Calculated properties

When Li3PdGa2Al3 (P-62m) is calculated with r2SCAN meta-GGA, the frequency of the lowest Γ-point optical mode (negative values denote imaginary frequencies) is 72.45 1/cm.

When LaMnSb2 (P4/nmm) is calculated with r2SCAN meta-GGA, the average volume per atom is 26.7 Å³/atom.

We ran PET-OMat-S (machine-learned potential) on MoTlOF2 (P4/mmm) (P4/mmm atomic arrangement) (remark: doubtful: it relaxed to a cell whose proportions differ from the given one's by over 8%) and found that its average volume per atom is 15.9 Å³/atom.

We ran GGA-PBEsol on Ca2NiN2 (C2/m) (ε_[010] = -1%, uniaxial) and found that its average volume per atom is 14.6 Å³/atom. Measurements on unstrained Ca2NiN2 (I4/mmm) find a volume of 15.56 Å³/atom (297 K, diffraction).

When C26H10N4 (P-1) (at 2 GPa) is calculated with rVV10 (remark: doubtful: the cell isn't fully relaxed), the average volume per atom is 9.7 Å³/atom. Experimentally, C26H10N4 (P-1) at ambient pressure has a volume of 12.45 Å³/atom (100 K, diffraction).

We ran HSE06 hybrid DFT on CoAl6Ge2 (P-62m) (P-62m order with 42% unlike pairs) and found that its calculated VBM–CBM gap is 0.00 eV.

We ran HSE06 hybrid DFT on LaYSi2O7 (C2/m) (C2 order with 67% unlike pairs) and found that its calculated VBM–CBM gap is 6.43 eV.

We ran r2SCAN meta-GGA on V2SiP2S2 (P-6m2) and found that its D_calc is 3.717 g/cm3, its mean nearest-neighbour distance is 2.331 angstrom, its cell parameter a is 3.538 angstrom, its cell length c is 10.55 angstrom and its d_avg (P site to first-shell neighbours) is 2.353 angstrom.

We ran GGA-PBEsol on CdTlSbS (R3m) and found that its formation energy per atom is -0.11 eV atom⁻¹.

When AlSiSbN4 (R3) is calculated with GGA-PBEsol, the average volume per atom is 16.8 Å³/atom.

We ran r2SCAN meta-GGA on CaLaFe4Pb4 (P4/mmm) and found that its net spin moment is 1.17 μB per atom.

When Ti2MoTe6 (C2/m) is calculated with r²SCAN+rVV10, the average volume per atom is 27.6 Å³/atom.